## K, (001) thin film, approximately 8 Å thick, with Li on the outermost K sites
DFT-PBE results
work function φ: 2.8 eV

## OsS2 (Pnnm), (100) surface, 18.0 Å film
DFT-PBE results
work function φ: 4.8 eV

## Fe2CoAu (110) (Pmmm, no. 47), t_film = 8.5 Å
DFT-PBEsol results
work function φ: 5.0 eV

## TaSi (0001) (P63/mmc, no. 194), t_film = 19.7 Å
DFT (r2SCAN) results
work function φ: 4.7 eV

## Ni3Al4 (001) (C2/m, no. 12), t_film = 13.5 Å
RPBE results
work function φ: 4.0 eV

## MgSn (Pmmn), (100) surface, 8.9 Å film
DFT (LDA) results
work function φ: 4.1 eV

## RuCoAl2 (P21), (001) surface, 4.7 Å film
DFT-PBE results
work function φ: 4.3 eV

## TiWRuCu (110) (P4mm, no. 99), t_film = 6.6 Å
AM05 results
work function φ: 4.5 eV

## AuCu2 (11-20) (P-3m1, no. 164), t_film = 4.1 Å
PBE+D3(BJ) results
work function φ: 4.6 eV

## TaSi2, (0001) thin film, approximately 9 Å thick, with W on the outermost Ta sites
DFT-PBE results
work function φ: 4.6 eV

## Ga3Sn, (010) thin film, ca. 8 Å thick, in the ordered crystal's own setting
DFT-PBE results
work function φ: 4.2 eV

## Zr2Fe (I4/mcm), (101) surface, 10.4 Å film
DFT-PBEsol results
work function φ: 3.8 eV

## CrTaO4 (100) (Cmmm, no. 65), t_film = 6.5 Å
DFT-PBEsol results
work function φ: 5.0 eV

## EuGe2-type CaSi2 (P-3m1), (11-20) surface, 5.8 Å film
DFT-PBEsol results
work function φ: 4.1 eV

## RuNiSi4 (P4/mmm), (101) surface, 12.8 Å film
DFT-PBE results
work function φ: 5.0 eV

## B2 AgCd (110), t_film = 7.0 Å
DFT-PBEsol results
work function φ: 4.5 eV

## Hf4S4Te3Se, two-dimensional (2D) nanosheet
DFT-PBEsol results
remark: doubtful
work function φ: 4.8 eV

## TaS2 (R-3m), sheet, 1 layer
vdW-DF2 results
work function φ: 5.5 eV
experiment: TaS2 (P63/mmc): work function = 5.6 eV

## TiTaW2 (Cmm2), (010) surface, 9.0 Å film
DFT (LDA) results
work function φ: 5.0 eV

## Au, (311) thin film, ~9 Å thick
DFT (r2SCAN) results
work function φ: 5.0 eV

## BaZn2As2, (101) film, about 12 Å thick (on the ordered crystal's own axes), with Bi for the outermost As
DFT (r2SCAN) results
work function φ: 3.7 eV

## B2 ScRu (110) (Pm-3m, no. 221), t_film = 13.4 Å
DFT-PBE results
work function φ: 4.1 eV

## Ru (111) (Fm-3m, no. 225), t_film = 6.5 Å
DFT-PBEsol results
work function φ: 5.2 eV
experiment: Ru (P63/mmc): work function = 4.52 eV (mean of literature values, surface cleanliness less certain)

## arsenopyrite (FeAsS), (001)-oriented surface, t_film = 10.5 Å
PW91 results
remark: doubtful
work function φ: 4.8 eV

## Nb (111), t_film = 3.8 Å
DFT (r2SCAN) results
work function φ: 3.8 eV
experiment: work function = 4.37 eV (single crystal, (111) face, recommended from several methods)

## Ni2In3 (P-3m1), (10-10) surface, 3.8 Å film
DFT-PBEsol results
work function φ: 4.3 eV

## PtSn4 (001) (Ccce, no. 68), t_film = 13.1 Å
WC results
work function φ: 4.2 eV
experiment: PtSn4 (orthorhombic PtSn4, Ccce): work function = 4.7 eV (film, (010) face, photoemission secondary electron cut-off)

## ZrTaSnSe6, two-dimensional (2D) nanosheet
DFT-PBEsol results
work function φ: 5.4 eV

## Bi2InSbTe6, V_Bi^{×} (site 2 of 2) in a sheet, 20-atom simulation cell
PW91 results
remark: doubtful
work function φ: 5.3 eV

## PdPtGe2 (100) (Pmn21, no. 31), t_film = 7.3 Å
DFT-PBE results
work function φ: 4.6 eV

## MoReSe4 (Cm, no. 8), two-dimensional (2D) nanosheet, 2 monolayers
PBE+D3(BJ) results
work function φ: 4.2 eV

## Hf2NbN3 (001) (Immm, no. 71), t_film = 9.5 Å
DFT-PBEsol results
work function φ: 3.6 eV